Simulation summary

## iron(II) oxide (FeO) (C2/c, monoclinic)
hybrid DFT (HSE06) results
largest atomic moment: 3.39 μB
magnetisation: 0.00 T
lead of parallel spins over the best other order: -54 meV per magnetic atom
measured: FeO (Fm-3m): ordered moment 4.03 μB (for Fe, for the composition Fe₀.₉₉O, at 8 K, by neutron diffraction, on a powder)

## K₂CuMn₂(SH)S₃ (Aem2, orthorhombic)
DFT (r2SCAN) results
largest atomic moment: 4.01 μB
magnetisation: 0.00 T
lead of parallel spins over the best other order: -153 meV per magnetic atom